DFT results

## BeCaHSb (P3m1, trigonal)
DFT-r2SCAN results
mean atomic volume: 17.3 Å³/atom

## N4NbTiZr2 (P3m1, trigonal)
PET-OMat-S (machine-learned potential) results
mean atomic volume: 11.2 Å³/atom

## AlCo2Si2 (P-3m1, trigonal)
DFT-PBEsol results
mean atomic volume: 12.0 Å³/atom

## CrZr5 (P4/mmm, tetragonal)
PET-OMat-S (machine-learned potential) results
mean atomic volume: 21.2 Å³/atom

## gamma'-MoC (P63/mmc), at 8 GPa
DFT-HSE06 results
mean atomic volume: 10.0 Å³/atom

## AuPd2Zr (I4/mmm, tetragonal)
r2SCAN+SOC results
mean atomic volume: 16.7 Å³/atom

## AlAsIn3NP2 (Pm, monoclinic)
GFN1-xTB (tight binding) results
mean atomic volume: 22.2 Å³/atom

## B2Mo3 (P4/mbm, tetragonal)
SevenNet-0 (machine-learned potential) results
mean atomic volume: 11.6 Å³/atom

## AgHfPd2 (P4/mmm, tetragonal)
DFT-PBEsol results
mean atomic volume: 16.4 Å³/atom

## Br2Cl2Li2Mg (Cmmm, orthorhombic)
PBE0 results
mean atomic volume: 21.5 Å³/atom

## SrBiAsO6 (P312), -1.2% biaxial strain in the (0001) plane
DFT-r2SCAN results
mean atomic volume: 14.1 Å³/atom

## ordered Mg0.5Cd0.5PtIn (P-4m2, tetragonal), +2% equibiaxial strain in (001)
DFT-PBEsol results
mean atomic volume: 21.4 Å³/atom

## AuPdSc (I4mm, tetragonal)
DFT-HSE06 results
mean atomic volume: 17.7 Å³/atom

## Ag2S3SeSiZn (P1, triclinic)
DFT-HSE06 results
mean atomic volume: 21.8 Å³/atom

## Li3Ru (P6_3/mmc, hexagonal)
DFT-PBEsol results
mean atomic volume: 13.2 Å³/atom

## ClFK (I4/mmm, tetragonal)
r2SCAN+rVV10 results
mean atomic volume: 21.2 Å³/atom

## Al2AsB4P5 (Cm, monoclinic)
PET-OMat-S (machine-learned potential) results
mean atomic volume: 14.9 Å³/atom

## AlSc2Zn (P4/mmm, tetragonal), +2% equibiaxial strain in (110)
PET-OMAD-S (machine-learned potential) results
mean atomic volume: 19.0 Å³/atom

## Nb6NiRh (Pm-3, cubic)
DFT-HSE06 results
mean atomic volume: 16.5 Å³/atom

## CuFePd2 (P4/mmm, tetragonal), [001] axis strained uniaxially by -0.75%
MACE-MPA-0 (machine-learned potential) results
mean atomic volume: 13.9 Å³/atom

## A15 Nb3Pt (Pm-3n, cubic)
DFT-PBEsol results
mean atomic volume: 16.8 Å³/atom
observed: volume 16.96 Å³/atom (diffraction)

## InRuZr2 (P4/mmm, tetragonal), at a pressure of 8 GPa
DFT-PBEsol results
mean atomic volume: 18.3 Å³/atom

## PtSe (R3m, rhombohedral)
DFT-PBEsol results
mean atomic volume: 18.8 Å³/atom

## NaBeP (P63/mmc)
DFT-HSE06 results
mean atomic volume: 17.0 Å³/atom